Computed values

With DFT-PBEsol, we obtain for HfTaN2 (P-3m1) a density of states within about 0.2 eV of the Fermi level of 0.405 states/eV per atom, a mean Fermi velocity of 4.968 10⁵ m/s, a Drude plasma energy (mean over directions) of 5.441 eV, a Drude plasma energy (in the basal plane) of 6.003 eV, a Drude plasma energy (along c) of 4.092 eV and a resistivity times mean free path, ρλ (mean over directions) of 9.847 10⁻¹⁶ Ω m².
Calculations on α-molybdenum diboride (P6/mmm) with DFT-PBE yield a density of states within about 0.2 eV of the Fermi level of 0.485 states/eV per atom and a mean Fermi velocity of 6.580 10⁵ m/s.
With DFT (LDA), we obtain for MoHfC (P3m1) a density of states within about 0.2 eV of the Fermi level of 0.701 states/eV per atom and a mean Fermi velocity of 2.246 10⁵ m/s.
With DFT (r2SCAN), we obtain for SnGe (F-43m) (-1.6% biaxial strain in the (001) plane) a density of states within about 0.2 eV of the Fermi level of 0.013 states/eV per atom, an energy relative to the unstrained cell of 4.802 meV/atom and a mean in-plane stress, positive in tension of -1.633 GPa.
Calculations on Ru2TaTi (P4/mmm) with TPSS yield a density of states within about 0.2 eV of the Fermi level of 0.765 states/eV per atom and a mean Fermi velocity of 3.283 10⁵ m/s.
With DFT-PBEsol, we obtain for rock-salt lutetium monosulfide (Fm-3m) a density of states within about 0.2 eV of the Fermi level of 0.404 states/eV per atom, a mean Fermi velocity of 9.639 10⁵ m/s, a Drude plasma energy (mean over directions) of 7.408 eV and a resistivity times mean free path, ρλ (mean over directions) of 9.172 10⁻¹⁶ Ω m².
Calculations on TaVSi2 (P-6m2) with DFT-PBEsol (remark: doubtful) yield a density of states within about 0.2 eV of the Fermi level of 0.817 states/eV per atom, a spin polarisation near the Fermi level of 22.05 % and a largest spin moment on one atom of 0.710 μB.
Calculations on FeSi-type rhenium monosilicide with DFT (LDA) yield a density of states within about 0.2 eV of the Fermi level of 0.637 states/eV per atom.
With DFT-PBEsol, we obtain for L12 In3Sc a density of states within about 0.2 eV of the Fermi level of 0.479 states/eV per atom, a shear modulus (Hill average) of 26.50 GPa, a Young's modulus (Hill average) of 70.09 GPa, an elastic constant C11 of 102.0 GPa, an elastic constant C12 of 47.70 GPa and an elastic constant C44 of 26.09 GPa.
Calculations on TiH2 (P42/mnm) with rev-vdW-DF2 yield a density of states within about 0.2 eV of the Fermi level of 0.341 states/eV per atom and an energy relative to the fluorite structure of 219.8 meV/atom.
Calculations on niobium with TPSS yield a density of states within about 0.2 eV of the Fermi level of 1.519 states/eV per atom and a mean Fermi velocity of 5.594 10⁵ m/s.
With DFT (LDA), we obtain for NbMo3 (Cmmm) a density of states within about 0.2 eV of the Fermi level of 0.500 states/eV per atom and a mean Fermi velocity of 7.309 10⁵ m/s.
Calculations on B2 YRh (Pm-3m) with DFT-PBE (remark: doubtful) yield a density of states within about 0.2 eV of the Fermi level of 0.522 states/eV per atom and a mean Fermi velocity of 4.924 10⁵ m/s.
With DFT (r2SCAN), we obtain for Hf2CO (P-3m1) (on the lattice of Hf2CN) a density of states within about 0.2 eV of the Fermi level of 0.230 states/eV per atom, a mean Fermi velocity of 3.790 10⁵ m/s, a Drude plasma energy (mean over directions) of 3.208 eV, a Drude plasma energy (in the basal plane) of 2.812 eV, a Drude plasma energy (along c) of 3.881 eV and a resistivity times mean free path, ρλ (mean over directions) of 22.50 10⁻¹⁶ Ω m².
Calculations on RuCu (P-6m2) (on the lattice of RuIr) with DFT-PBEsol yield a density of states within about 0.2 eV of the Fermi level of 1.399 states/eV per atom and a mean Fermi velocity of 3.329 10⁵ m/s.
With WC, we obtain for Ta3Ag (Pm-3m) a density of states within about 0.2 eV of the Fermi level of 1.173 states/eV per atom and a mean Fermi velocity of 3.738 10⁵ m/s.
Calculations on A15 V3Ir (Pm-3n) with DFT (LDA) yield a density of states within about 0.2 eV of the Fermi level of 0.702 states/eV per atom.
With DFT (LDA), we obtain for Al2CuCo (Fm-3m) a density of states within about 0.2 eV of the Fermi level of 0.489 states/eV per atom, a mean Fermi velocity of 5.764 10⁵ m/s, a shear modulus (Hill average) of 73.42 GPa, a Young's modulus (Hill average) of 193.3 GPa, an elastic constant C11 of 218.1 GPa and an elastic constant C12 of 153.8 GPa.
With DFT (LDA), we obtain for TaWCSi (P3m1) (on the lattice of WMoCSi) a density of states within about 0.2 eV of the Fermi level of 0.626 states/eV per atom and a mean Fermi velocity of 2.938 10⁵ m/s.
Calculations on WHfN2 (P-6m2) with DFT (LDA) yield a density of states within about 0.2 eV of the Fermi level of 0.188 states/eV per atom and a mean Fermi velocity of 2.848 10⁵ m/s.
Calculations on hexagonal rhenium diboride (at 4 GPa) with DFT-PBEsol yield a density of states within about 0.2 eV of the Fermi level of 0.208 states/eV per atom, a Drude plasma energy (mean over directions) of 6.196 eV, a Drude plasma energy (in the basal plane) of 4.605 eV, a Drude plasma energy (along c) of 8.530 eV, a resistivity times mean free path, ρλ (mean over directions) of 10.68 10⁻¹⁶ Ω m² and a resistivity times mean free path, ρλ (in the basal plane) of 17.08 10⁻¹⁶ Ω m².
With PW91, we obtain for PtWSi (F-43m) a density of states within about 0.2 eV of the Fermi level of 1.154 states/eV per atom and a mean Fermi velocity of 2.876 10⁵ m/s.
With DFT (LDA), we obtain for Al3Cu2Ir (P4/mmm) a density of states within about 0.2 eV of the Fermi level of 0.333 states/eV per atom.
With DFT-PBEsol, we obtain for TiSiN (I-4m2) a density of states within about 0.2 eV of the Fermi level of 0.724 states/eV per atom.
Calculations on Cu2AgNi (I4/mmm) with revPBE (remark: doubtful) yield a density of states within about 0.2 eV of the Fermi level of 0.438 states/eV per atom.
With DFT-PBEsol, we obtain for TaWN2 (P-6m2) a density of states within about 0.2 eV of the Fermi level of 0.402 states/eV per atom, a mean Fermi velocity of 5.626 10⁵ m/s, a Drude plasma energy (mean over directions) of 5.957 eV, a Drude plasma energy (in the basal plane) of 5.936 eV, a Drude plasma energy (along c) of 5.999 eV and a resistivity times mean free path, ρλ (mean over directions) of 8.393 10⁻¹⁶ Ω m².
With DFT-PBE, we obtain for fcc lanthanum (Fm-3m) (-2% biaxial strain in the (001) plane) a density of states within about 0.2 eV of the Fermi level of 1.905 states/eV per atom, a mean Fermi velocity of 4.155 10⁵ m/s, a Drude plasma energy (mean over directions) of 5.467 eV, a Drude plasma energy (in the basal plane) of 5.456 eV, a Drude plasma energy (along c) of 5.490 eV and a resistivity times mean free path, ρλ (mean over directions) of 7.624 10⁻¹⁶ Ω m².
With DFT-PBE, we obtain for TiHf2N3 (I4/mmm) a density of states within about 0.2 eV of the Fermi level of 0.349 states/eV per atom.
With DFT-PBE, we obtain for Zn5Ca (P6/mmm) a density of states within about 0.2 eV of the Fermi level of 0.332 states/eV per atom.
With DFT-PBEsol, we obtain for TaWMo2 (Fm-3m) a density of states within about 0.2 eV of the Fermi level of 0.456 states/eV per atom, a mean Fermi velocity of 7.389 10⁵ m/s, a shear modulus (Hill average) of 124.0 GPa, a Young's modulus (Hill average) of 323.6 GPa, an elastic constant C11 of 486.0 GPa and an elastic constant C12 of 170.5 GPa.
Calculations on strontium digallide (P6/mmm) with DFT-PBE yield a density of states within about 0.2 eV of the Fermi level of 0.426 states/eV per atom and a mean Fermi velocity of 5.523 10⁵ m/s.
With AM05, we obtain for molybdenum a density of states within about 0.2 eV of the Fermi level of 0.615 states/eV per atom, a mean Fermi velocity of 8.021 10⁵ m/s, a Drude plasma energy (mean over directions) of 8.846 eV and a resistivity times mean free path, ρλ (mean over directions) of 5.875 10⁻¹⁶ Ω m². In the lab, Mo (Im-3m) shows a plasma energy of 5.78 eV (from infrared Drude fit, optical). In the lab, Mo (Im-3m) shows a product of resistivity and mean free path of 6.2 10⁻¹⁶ Ω m² (film, 295 K, by Fuchs' model, Fuchs-Sondheimer fit of resistivity against thickness).